Simulation summary

We ran LDA on In4GaAlN6 [P3m1] and found that its formation energy is -0.47 eV/atom.

As measured, GeO2 (amorphous) has a formation enthalpy of -128.4 kcal/mol (298 K). We ran r2SCAN on GeO2 (germania) [No. 182] and found that its formation energy is -1.70 eV/atom.

Experiment gives SrSi2 (I41/amd) a formation enthalpy of -120.9 kJ/mol (298 K, Knudsen effusion mass spectrometry and weight loss). We ran LDA on alpha-strontium disilicide (remark: doubtful: it includes the strain energy of another functional's geometry) and found that its formation energy is -0.43 eV/atom.

We ran PET-OMat-S (machine-learned potential) on TiSn3S4Te3Se [No. 8] and found that its formation energy is -0.45 eV/atom.

In experiments on GaSe (P-6m2), the formation enthalpy is -0.824 eV/atom (298 K). When GaSe [P-6m2] is calculated with PBE+D3(BJ), the formation energy is -0.57 eV/atom.

We ran r2SCAN on Cd3ZnTeSe3 [No. 38] and found that its formation energy is -0.71 eV/atom.

When Y2Sc2InN5 [No. 12] is calculated with r2SCAN+SOC (remark: doubtful: it includes the strain energy of another functional's geometry), the formation energy is -1.61 eV/atom.

We ran LDA on a sheet of SbP2 [P21/m] (1 layer) and found that its formation energy is 0.37 eV/atom.

We ran MACE-MPA-0 (machine-learned potential) on CaSeO3 (calcium selenite) [No. 62] and found that its formation energy is -2.04 eV/atom.

When an ultrathin sheet of Mo2WS3Te3 is calculated with PBE, the formation energy is -0.47 eV/atom.

We ran PBE on GeSi2N4 [No. 6] (remark: doubtful: it includes the strain energy of another functional's geometry) and found that its formation energy is -0.76 eV/atom.

We ran PET-OMAD-S (machine-learned potential) on InAl3C3 [P-6m2] and found that its formation energy is 0.32 eV/atom.

When LaBi3Al4O12 [No. 229] is calculated with MACE-MPA-0 (machine-learned potential), the formation energy is -2.48 eV/atom.

We ran PBEsol on Al3In3Ga2P6As2 [No. 1] and found that its formation energy is -0.36 eV/atom.

We ran PET-OMat-S (machine-learned potential) on SnGe2STe2 [No. 8] and found that its formation energy is -0.19 eV/atom.

We ran MACE-MPA-0+D3(BJ) (machine-learned potential) on thortveitite-type cadmium pyroarsenate [No. 12] and found that its formation energy is -1.42 eV/atom.